Computed values

Q: What does PBEsol give for Hf₂ZrTiO₈ in Pm (ε = -3.6% along [001], all other strain components zero)?
A: The mean distance to the nearest neighbour is 2.005 Å, the shortest distance from Zr to its first shell of neighbours is 2.010 Å and the longest distance from Zr to its first shell of neighbours is 2.268 Å.

Q: What does PBE give for ScInN2 in R-3m?
A: The calculated smallest direct gap is 2.201 eV.

Task: estimate the PBE+D3(BJ) result for HfSSe in P2/m.
Answer: mean distance from the Hf site to its 6 nearest neighbours 2.605 Å

Task: estimate the PET-OMat-S (machine-learned potential) result for hcp iridium in P6₃/mmc.
Answer: volume 14.6 Å³ per atom
In experiments on Ir (Fm-3m), the volume is 14.15 Å³/atom (diffraction).

Task: estimate the revTPSS result for a sheet of LiSbSe2 (+2% biaxial strain in its plane).
Answer: energy relative to the unstrained cell 7.084 meV/atom and mean in-plane stress, positive in tension 2.696 N/m

Q: What does PBE give for TiTaNbC₃ in P3m1 (biaxially strained by +0.75% in the (101̄0) plane)?
A: The density of states within about 0.2 eV of the Fermi level is 0.317 states/eV per atom.

Q: What does HSE06@PBE give for Pb₃HfZr₂O₉ in P4/mmm (constrained to the Ba₃HfZr₂O₉ lattice)?
A: The calculated smallest direct gap is 3.494 eV.

Task: estimate the LDA result for BaSr2Ti3O9 in P-3m1 (remark: doubtful: it includes the strain energy of another functional's geometry).
Answer: formation energy -3.54 eV per atom

Q: What does HSE06@PBE give for BiInS₂Te in Imm2?
A: The calculated smallest direct gap is 1.951 eV.

Task: estimate the HSE06 result for In₂CO in R3m.
Answer: calculated band gap 0.00 eV

Q: What does PBE+D3(BJ) give for MoReS₃Se in P3m1 (biaxially strained by +1.2% in the (0001) plane)?
A: The volume is 17.9 Å³ per atom.

Task: estimate the r²SCAN result for MnFePt3Ni3 in P-4m2.
Answer: magnetic moment 1.31 μB per atom